{"formula": "TiAgNiAl", "sg": "F4̄3m, #216", "xc": "r2SCAN", "theoretical band gap Eg [eV]": 0.00}
{"formula": "B8 BaO", "case": "+2.4% uniaxial strain along [1-100]", "xc": "HSE06", "mean atomic volume [Å³ per atom]": 20.6}
{"formula": "SrPd₂P₂", "sg": "P4/mmm, #123", "xc": "PET-OMat-S (machine-learned potential)", "Hill shear modulus [GPa]": 40.80, "aggregate Young's modulus Y (VRH) [GPa]": 106.5, "single-crystal elastic constant C11 [GPa]": 147.3, "single-crystal elastic constant C12 [GPa]": 57.28, "single-crystal elastic constant C13 [GPa]": 55.91, "single-crystal elastic constant C33 [GPa]": 193.1}
{"formula": "Nb₂ZnC", "sg": "P6₃/mmc, #194", "case": "+2% biaxial strain in the (10-10) plane, other dimensions held", "xc": "PET-OMat-S (machine-learned potential)", "remark": "without LO-TO splitting", "ω_max(Γ) [1/cm]": 634}
{"formula": "2H-ScCuO₂", "sg": "P6₃/mmc, #194", "xc": "PET-OMat-S+D3(BJ) (machine-learned potential)", "mean atomic volume [Å³ per atom]": 12.7, "expt.": "volume 12.79 Å³/atom (300 K, diffraction)"}
{"formula": "LiTiPtGa", "sg": "F-43m", "xc": "PBEsol", "bulk modulus B [GPa]": 150}
{"formula": "SrCaCdAsP", "sg": "Cmc21", "xc": "HISS+SOC", "theoretical band gap Eg [eV]": 1.85}
{"formula": "YRhCuZn", "sg": "F-43m", "xc": "HSE06", "remark": "without LO-TO splitting", "ω_max(Γ) [1/cm]": 190}
{"formula": "Ag₂AuCu₅", "sg": "Cmmm, #65", "xc": "r2SCAN", "average distance d_avg from Ag to the 12 nearest atoms [angstrom]": 2.691}
{"formula": "In₂SnS", "sg": "I4̄2d, #122", "case": "on the lattice of In2SnSe", "xc": "M06-SX", "theoretical band gap Eg [eV]": 0.00}
{"formula": "ordered Cs₀.₅Na₀.₅MgAs", "sg": "P4mm, #99", "xc": "PBEsol", "mean atomic volume [Å³ per atom]": 28.3}
{"formula": "Bi₂Sn₂O₇", "sg": "C2/m, #12", "case": "at 12 GPa", "xc": "MS0", "mean atomic volume [Å³ per atom]": 12.4}